1. Cu6CoGeS8 (space group F-43m): r²SCAN mean atomic volume 17.6 Å³ per atom
2. Pa2GeAs3 (space group P-4m2): r²SCAN mean atomic volume 21.8 Å³ per atom
3. Ba2Mg6Si3 (barium magnesium silicide) (space group P-62m): r²SCAN mean atomic volume 26.0 Å³ per atom
4. intermetallic Nb4WMo5 (space group P4/mmm): r²SCAN mean atomic volume 16.5 Å³ per atom
5. intermetallic CrNi9Zn2 (space group P4/mmm): r²SCAN mean atomic volume 11.0 Å³ per atom
6. C7H9BrClNO4 (space group P-1): r2SCAN+rVV10 mean atomic volume 10.6 Å³ per atom [experiment: volume 11.36 Å³/atom (298 K, diffraction)]
7. intermetallic Ni2PtSn4 (space group R-3m): r²SCAN mean atomic volume 19.1 Å³ per atom
8. BaSr2TiO5 (barium strontium titanium oxide) (space group Immm): r²SCAN mean atomic volume 15.1 Å³ per atom
9. intermetallic V2WRu5 (space group Pbam): r²SCAN mean atomic volume 14.0 Å³ per atom
10. Na3PmAc2Te6 (sodium promethium actinium telluride) (space group C2/m): r2SCAN+rVV10 mean atomic volume 35.0 Å³ per atom
11. C10H12F6O6 (space group P21): r2SCAN+rVV10 mean atomic volume 8.9 Å³ per atom
12. intermetallic V3Mo2Mn (space group Cmmm): r²SCAN mean atomic volume 13.9 Å³ per atom
13. FePt (space group Cm): r²SCAN mean atomic volume 14.0 Å³ per atom [experiment: FePt (P4/mmm): volume 13.80 Å³/atom (diffraction)]
14. RbKNiBr4 (rubidium potassium nickel bromide) (space group P21/m): r2SCAN+U+rVV10 mean atomic volume 32.5 Å³ per atom
15. LiBa2CuAs2 (lithium barium copper arsenide) (space group P-6m2): r2SCAN+rVV10 mean atomic volume 25.7 Å³ per atom
16. intermetallic ScPt3Zn2 (space group P-3m1): r²SCAN mean atomic volume 15.3 Å³ per atom
17. Pa4VO10 (protactinium vanadium oxide) (space group R-3m): r²SCAN mean atomic volume 12.7 Å³ per atom
18. Rb2Tb2PuS6 (rubidium terbium plutonium sulfide) (space group C2/m): r2SCAN+rVV10 mean atomic volume 29.4 Å³ per atom
19. intermetallic Ta2FePdSn2 (space group I-42d): r²SCAN mean atomic volume 18.6 Å³ per atom
20. TaNbO4 (tantalum niobium oxide) (space group I41md): r²SCAN mean atomic volume 11.8 Å³ per atom
21. C11H11CdNO5 (space group P-1): r2SCAN+rVV10 mean atomic volume 10.1 Å³ per atom
22. Rb2UI4Br2 (space group C2/m): r2SCAN+U mean atomic volume 43.3 Å³ per atom
23. CuIn2GeO6 (space group P1): r2SCAN+U mean atomic volume 11.1 Å³ per atom
24. Y2Pt3Ge (yttrium platinum germanide) (space group R-3m): r²SCAN mean atomic volume 18.5 Å³ per atom
25. intermetallic Sr2Ag3AuGa4 (space group P-4m2): r²SCAN mean atomic volume 21.7 Å³ per atom
26. BiScBr6 (bismuth scandium bromide) (space group C2): r2SCAN+rVV10 mean atomic volume 32.8 Å³ per atom
27. intermetallic SrPd4In8 (space group I4/mmm): r²SCAN mean atomic volume 20.8 Å³ per atom
28. C14H10Cu2N6O (space group Pc): r2SCAN+rVV10 mean atomic volume 11.5 Å³ per atom
29. Y5AgSe4 (space group C2/m): r²SCAN mean atomic volume 24.5 Å³ per atom
30. KLiS5 (potassium lithium sulfide) (space group P-1): r2SCAN+rVV10 mean atomic volume 23.0 Å³ per atom
31. La7Pt2Au2 (space group Imm2): r²SCAN mean atomic volume 30.6 Å³ per atom
32. CaIn2CrF6 (calcium indium chromium fluoride) (space group Pmmn): r2SCAN+U mean atomic volume 16.7 Å³ per atom